Within r2SCAN meta-GGA, TlTaS3 in Pnma (+2.25% uniaxial strain along [100]) is found to have an energy relative to the unstrained cell of 0.675 meV/atom and a uniaxial stress, positive in tension of 0.453 GPa.

Within DFT (PBE), Li2PbMgP2O8 in P-3 (+1.6% uniaxial strain along [11-20]) is found to have a volume of 11.3 Å³ per atom.

kesterite-type Cu2ZnSnSe4 (-0.75% biaxial strain in the (001) plane) was studied in PET-OMAD-S+D3(BJ) (machine-learned potential), where its volume equals 21.8 Å³ per atom. Experiment gives unstrained Cu2ZnSnSe4 (I-42m) a volume of 22.93 Å³/atom (diffraction).

ScInAl2O6 in R3 (-4.5% uniaxial strain along [0001]) was studied in DFT (PBEsol), where its calculated band gap equals 2.92 eV.

Within PW91, TaVMoC2 in R3m (remark: doubtful: it includes the strain energy of another functional's geometry) is found to have a formation energy of -0.46 eV per atom.

Within SevenNet-l3i5 (machine-learned potential), ordered Sn0.25Ge0.25Si0.5O2 in Pm is found to have a volume of 9.5 Å³ per atom.

NaH in Fm-3m (+1% biaxial strain in the (001) plane, other dimensions held) was studied in DFT (PBEsol), where its energy relative to the unstrained cell equals 0.433 meV/atom and its mean in-plane stress, positive in tension equals 0.553 GPa.

Within DFT (PBEsol), ordered Mg0.75Cd0.25O in Cm (at 4 GPa) is found to have a hole mass (harmonic mean over directions) of 2.267 m_e.

Within HSE06 hybrid DFT, a two-dimensional (2D) nanosheet of ordered In0.5Ga0.5Se (-1.5% biaxial strain in its plane) (remark: doubtful) is found to have an electron affinity of 4.02 eV.

2H-YCuO2 in P63/mmc (at 6 GPa) was studied in DFT (PBE), where its volume equals 14.9 Å³ per atom.

Within DFT (PBEsol), ZrVGe4 in F222 is found to have a volume of 16.0 Å³ per atom.

Within PET-OMAD-S (machine-learned potential), CaLaAg4Ge4 in C2/m is found to have a formation energy of -0.44 eV per atom.

CaSrZr2O6 in P4/mmm was studied in SevenNet-0 (machine-learned potential), where its volume equals 14.6 Å³ per atom.

In4Ga2P3As3 in Cm was studied in PET-OMat-S (machine-learned potential), where its elastic Debye temperature equals 283.4 K.

Within PET-OMat-S (machine-learned potential), ordered W0.25Mo0.75N in P-3m1 (+3% biaxial strain in the (0001) plane) is found to have a volume of 10.6 Å³ per atom.

ordered In0.4Ga0.6P0.4As0.6 in Imm2 (-4.5% uniaxial strain along [001], other dimensions held) was studied in DFT-LDA, where its electron effective mass equals 0.04 electron masses.